Calculated properties

| formula | symmetry | system | functional | remark | result | experiment |
|---|---|---|---|---|---|---|
| ScInN$_{2}$ | R$\bar{3}$m | - | DFT-PBE | - | elastic stiffness constant C$_{13}$ 88.83 GPa; elastic stiffness constant C$_{33}$ 339.5 GPa; elastic stiffness constant C$_{44}$ 76.88 GPa; Poisson's ratio ν$_{H}$ in the Hill approximation 0.264; v$_{L}$ (polycrystal) 7.023 km s⁻¹; v$_{t}$ (polycrystal) 3.978 km s⁻¹ | - |
| Cd2BiTaO6 | R-3 | -2% biaxial strain in the (0001) plane | DFT-PBE | - | average in-plane stress (tensile positive) -5.719 GPa | - |
| RbPbI2Br | P4/mmm | - | DFT (LDA) | - | CBM effective mass 0.17 m_0 | - |
| anti-CdCl2-type Cs$_{2}$O | - | (0001) biaxial strain, ε$_{∥}$ = -2.25%, ε$_{⊥}$ = 0 | DFT-PBEsol | - | CBM effective mass 0.35 m_0 | - |
| CaF2-type NiSi$_{2}$ | - | P = 4 GPa | DFT-r2SCAN | - | average DOS within approximately ±0.2 eV of the Fermi level 0.273 states/eV per atom; ⟨v$_{F}$⟩ 7.234 10⁵ m/s | - |
| KYAu10 | P6/mmm | - | PET-OMAD-S (machine-learned potential) | - | formation energy from the elements -0.25 eV atom⁻¹ | - |
| KLaFeBiO$_{6}$ | F$\bar{4}$3m | - | DFT-PBEsol | - | volume 13.2 Å³/atom | - |
| MgAg | Pm-3m | on the lattice of YAg | DFT-r2SCAN | without LO-TO splitting | ω$_{max}$(Γ) 98 cm⁻¹ | - |
| B20 CoSi | P213 | -3% biaxial strain in the (001) plane | PET-OMat-S+D3(BJ) (machine-learned potential) | - | strain energy per atom 28.23 meV/atom; average in-plane stress (tensile positive) -14.97 GPa | - |
| PbHgSeTe | P6$_{3}$mc | +2.4% biaxial strain parallel to (0001) | PBE+D3(BJ) | - | (0001) out-of-plane strain -1.908 % | - |
| Ge2CTe6 | C222 | - | MACE-MPA-0 (machine-learned potential) | - | volume 41.3 Å³/atom | - |
| HfTa$_{3}$O$_{8}$ | Cmmm | - | SevenNet-l3i5 (machine-learned potential) | - | volume 10.6 Å³/atom | - |
| α-Ga$_{2}$O$_{3}$ | R$\bar{3}$c | - | RPBE | - | computed band-gap energy 2.86 eV | band gap = 5.1 eV (α, corundum) |
| NbReS$_{3}$Se | P3m1 | - | rev-vdW-DF2 | - | computed band-gap energy 0.00 eV | - |
| MoSe2 | - | sheet, -1% biaxial strain in its plane | revPBE | without LO-TO splitting | ω$_{max}$(Γ) 335 cm⁻¹ | - |
| Li$_{3}$NbS$_{4}$ | P$\bar{4}$3m | +2.25% biaxial strain parallel to (001) | DFT-r2SCAN | - | CBM effective mass 1.97 m_0 | - |
| CdCuO$_{2}$ | P4/mmm | - | vdW-DF-C09 | - | average DOS within approximately ±0.2 eV of the Fermi level 0.203 states/eV per atom; ⟨v$_{F}$⟩ 5.872 10⁵ m/s | - |
| Co$_{6}$GeSi$_{5}$ | Pmm2 | uniaxial strain ε = -2.25% along [001] | PBE+D2 | - | net spin moment 0.22 μB per atom | - |
| Mg$_{2}$Pd | P6$_{2}$22 | - | EAM (force field) | doubtful: it relaxed to a cell whose proportions differ from the given one's by over 8% | lowest optical-branch frequency at the BZ center (negative for an imaginary mode) 17.06 cm⁻¹ | - |
| Fe5Pt3Ni2 | P4/mmm | at 5 GPa | MACE-MPA-0 (machine-learned potential) | - | volume 12.9 Å³/atom | - |
| Mg$_{2}$Zn$_{4}$Se$_{3}$Te$_{3}$ | P3m1 | - | DFT-PBE | - | harmonic mean of the directional hole effective masses 0.284 m_0 | - |
| TaNbAl$_{6}$ | P4/mmm | - | RPBE | - | average DOS within approximately ±0.2 eV of the Fermi level 0.538 states/eV per atom | - |
| ScGaAlN3 | Cc | - | SevenNet-0+D3(BJ) (machine-learned potential) | - | formation energy from the elements -1.30 eV atom⁻¹ | - |
| Cu2CoSn | Fm-3m | - | DFT-PBEsol | not the ground state | net spin moment 0.22 μB per atom | - |
| Mg3Ir | P63/mmc | +3% biaxial strain in the (0001) plane | DFT-PBE | - | average DOS within approximately ±0.2 eV of the Fermi level 0.351 states/eV per atom | - |
| chalcopyrite BeSnAs$_{2}$ | I$\bar{4}$2d | +1% strain along the [110] axis, no transverse cell relaxation | PET-OMAD-S+D3(BJ) (machine-learned potential) | without LO-TO splitting | ω$_{max}$(Γ) 551 cm⁻¹ | - |
| PtIn$_{2}$ | Fm$\bar{3}$m | - | DFT-r2SCAN | without LO-TO splitting | ω$_{max}$(Γ) 137 cm⁻¹ | - |
| 2H-SiC | P6$_{3}$mc | -1.5% strain along the [0001] axis, no transverse cell relaxation | non-SCC DFTB (tight binding) | without LO-TO splitting | ω$_{max}$(Γ) 865 cm⁻¹ | unstrained SiC (3-layer polytype, F-43m): highest zone-centre phonon = 795 cm⁻¹ (Raman) |
| Co$_{3}$Pd | P$\bar{6}$m2 | - | SevenNet-0 (machine-learned potential) | - | volume 12.3 Å³/atom | - |
| CdSSe$_{4}$ | Pmn2$_{1}$ | - | PBE+D3(BJ) | - | volume 31.0 Å³/atom | - |
| In$_{2}$ScAl$_{2}$N$_{5}$ | R3m | - | DFT-PBE | - | formation energy from the elements -0.73 eV atom⁻¹ | - |
| GeSi2O6 | C222 | - | DFT-r2SCAN | - | computed direct gap E$_{g}$,dir 5.194 eV | - |